formula	symmetry	case	method	calculated minimum direct band gap [eV]	experiment
SnO	Pmn2_1, no. 31	freestanding sheet, thickness 1 layer	PBE0@PBE	4.373	bulk SnO (P4/nmm): smallest direct gap = 2.27 eV
LaZnSbO	-	(100) surface slab, around 8 Å in thickness, indices relative to the ordered structure's axes, outermost Sb exchanged for Bi	WC	0.236	-
InGaSeTe	R3m, no. 160	-	PBE+D3(BJ)	0.361	-
In5P4As	I-4m2	(100) surface, 4.2 Å film	DFT (LDA)	1.618	-
PbSnS2 (1 0 0)	C2/m, no. 12	film thickness 8.2 Å	DFT-HSE06	1.568	-
Li2CaSiO4	I-42m	-	SCAN	6.691	-
rutile (TiO2)	-	(1 0 0) slab, film thickness 9.2 Å	optB86b-vdW	2.429	bulk TiO2 (rutile, P42/mnm): smallest direct gap = 3.2 eV
rock-salt MgSe (0 0 1)	-	film thickness 16.3 Å	DFT-PBEsol	2.058	bulk MgSe (zincblende, F-43m): band gap = 4.0 eV
Ga5AlN6 (10-10)	P31m, no. 157	film thickness 9.5 Å	HSE06@PBE	3.350	-
zinc-blende BP (1 1 0)	-	film thickness 8.0 Å	DFT-HSE06	2.028	BP (F-43m): smallest direct gap = 4.25 eV (film, photo- and electroreflectance)
CdSiNSb (11-20)	P3m1, no. 156	film thickness 3.9 Å	DFT (LDA)	1.802	-
GeBiSbTe4	R3m	sheet, 2 layers	DFT (LDA)	0.556	bulk GeBiSbTe4 (trigonal, R-3m): band gap = 0.2 eV
diamond cubic Si	Fd-3m	(110) surface, 7.7 Å film, hydrogen-capped	DFT-PBEsol	1.094	bulk Si (Fd-3m): smallest direct gap = 3.4 eV (300 K)
CaSO4	F-43m	(110) surface, 6.0 Å film	HSE06@PBE	6.878	-
Cd2I3Cl	R-3m, no. 166	-	HSE06@PBE	2.788	-
Cd2SeTe (11-20)	P3m1, no. 156	film thickness 4.5 Å	MS2	2.376	-